Compound, Symmetry, Case, Functional, Result, experimental value
V5Ru3, P4/mmm, "+2.25% biaxial strain in the (001) plane, other dimensions held", vdW-DF3-opt2, average DOS within approximately ±0.2 eV of the Fermi level 1.186 states/eV per atom, -
Y4Ir7Pb6, Im-3m, -, DFT-r2SCAN, mean atomic volume 20.5 Å³ per atom, -
CaZn2O3, Immm, at 10 GPa, DFT-HSE06, mean atomic volume 10.8 Å³ per atom, -
ScHBrI, "P3m1, no. 156", -, r2SCAN+D3(BJ), computed bandgap 2.34 eV, -
Hf₄FeIr₃, "I4/mmm, no. 139", -, rev-vdW-DF2, magnetization M 0.14 μ_B/atom, -
Y₄AuAsSe₂, "Imma, no. 74", -, PET-OMAD-S (machine-learned potential), polycrystalline transverse sound velocity 2.233 km s⁻¹; Debye temperature from elastic wave velocities 258.5 K, -
lithium gallium sulfide, "I4̄2d, no. 122", -, vdW-DF2, computed lowest direct band-gap energy E_dir 2.426 eV, "LiGaS2 (orthorhombic Pna21): band gap 4.15 eV (single crystal, optical absorption)"
carbon disulphide, "Pbcn, no. 60", -, DD-RSH-CAM, computed bandgap 5.16 eV, -